| Compound | Symmetry | System | Method | Remark | Result | observed |
|---|---|---|---|---|---|---|
| N2 Nb1 Ta1 (11-20) surface | P-6m2 | film 4.4 angstroms in thickness | DFT (LDA) | - | D(E) averaged from about 0.2 eV below to about 0.2 eV above EF 0.836 states/eV per atom | - |
| 1T-tin disulfide | - | 2D form, number of layers: 3 | rev-vdW-DF2 | - | electron affinity χ 5.43 eV | SnS2 (P-3m1): electron affinity 4.24 eV |
| fluorite-type cobalt disilicide (110) surface | Fm-3m | film 9.4 angstroms in thickness | DFT (LDA) | - | D(E) averaged from about 0.2 eV below to about 0.2 eV above EF 0.554 states/eV per atom | - |
| chalcopyrite copper gallium sulfide (110) surface | - | film 7.6 angstroms in thickness | revPBE | - | electron affinity χ 3.85 eV | - |
| As4P3Br3 | Cm | - | PBE+D3(BJ) | - | avg. interlayer spacing 5.770 Å | - |
| SrCu2O3 | Cmmm | (100) surface, 8.0 Å film | revPBE | doubtful: it includes the strain energy of another functional's geometry | γ_surf 0.53 J m-2 | - |
| GeSi3 | P2/m | (001) surface, 20.3 Å film, hydrogen-capped | DFT-PBE | - | nucleus-to-nucleus film thickness excluding hydrogen atoms 17.99 Å; minimum pair distance r_min (H atoms omitted) 2.349 Å | - |
| Hf1 N2 Ti1 | Pmmn | - | PET-OMAD-S (machine-learned potential) | - | bulk modulus B 262 GPa | - |
| zinc-blende aluminum phosphide | F-43m | - | GFN1-xTB (tight binding) | - | cell volume per atom 21.5 Å³/atom | - |
| In2 S1 Se1 | P6_3mc | - | PBE+D3(BJ) | - | lowest Γ-point phonon frequency excluding acoustic modes (imaginary reported as negative) 19.74 1/cm | - |
| As4 Ga2 In3 P1 | Cm | neutral In_i, 30-site supercell, all Δμ = 0 relative to the elemental phases | DFT-PBE | doubtful: it includes the strain energy of another functional's geometry | defect formation enthalpy ΔHf 3.18 eV | - |
| Cd3 Hg2 S2 Te3 | Cm | - | DFT (LDA) | - | lattice parameter a 22.70 Å; b lattice parameter 4.357 Å; cell parameter along the c axis 6.120 Å; D_calc 6.753 g/cc; average nearest-neighbor distance 2.613 Å; β (conventional cell) 105.6 deg | - |
| Sb4S3Te3 | P-1 | neutral Te vacancy (3-fold site), 30-atom cell, from the pure elements | DFT (LDA) | - | defect formation enthalpy ΔHf 1.33 eV | - |
| C1 Ge1 Si2 | R3m | Al_Si (3-fold site), 12.5% Al-doped, at a (0001) biaxial strain of +0.5% (ordered structure's axes) | DFT-PBE | - | lattice parameter a 3.476 Å; cell parameter along the c axis 18.11 Å; average distance from the dopant site to its 3 nearest neighbors 2.140 Å; atomic volume change ΔΩ/Ω0 1.197 % | - |
| platinum dibismuthide | I4/mmm | - | MACE-MPA-0 (machine-learned potential) | - | bulk modulus B 42 GPa | - |
| Hf1 N3 Ti1 Zr1 | P3m1 | Sc_Zr, x_Sc = 11.1% | DFT-PBEsol | - | D(E) averaged from about 0.4 eV below to about 0.4 eV above EF 0.327 states/eV per atom | - |
| Ga2 S2 Se1 (100) surface | Imm2 | film 3.7 angstroms in thickness | DFT-PBE | - | electron affinity χ 3.62 eV | - |
| Al2 In1 N4 Sc1 | I-4 | Sn_In, on 1 of 4 sublattice sites | DFT-r2SCAN | - | lattice parameter a 4.707 Å; cell parameter along the c axis 9.103 Å; average distance from the dopant site to its 4 nearest neighbors 2.179 Å; atomic volume change ΔΩ/Ω0 0.742 % | - |
| As2S2Se | I41md | - | rev-vdW-DF2 | - | cell volume per atom 27.0 Å³/atom | - |
| rock-salt zirconium nitride | Fm-3m | - | optB86b-vdW | - | D(E) averaged from about 0.2 eV below to about 0.2 eV above EF 0.336 states/eV per atom; Fermi velocity averaged over the Fermi surface 10.12 10⁵ m/s | - |
| Mo3S4SeTe | Cm | - | r2SCAN+D3(BJ) | - | lattice parameter a 13.06 Å; b lattice parameter 3.252 Å; cell parameter along the c axis 9.973 Å | - |
| Ga2TeSe | P3m1 | sheet, 1 layer | PBE+D3(BJ) | - | calculated energy band gap 1.23 eV | GaTe0.5Se0.5 (alloy, monoclinic, C2/m): band gap 1.8 eV (nanostructure, photoluminescence) |
| Hf1 S3 Se1 Sn1 | Cm | 2D form, 1L nanosheet | PBE+D3(BJ) | doubtful | ionization potential 6.37 eV | - |
| CdZnO2 | R3m | (11-20) surface, 10.0 Å film | PBE+D3 | - | ionization potential 5.56 eV | - |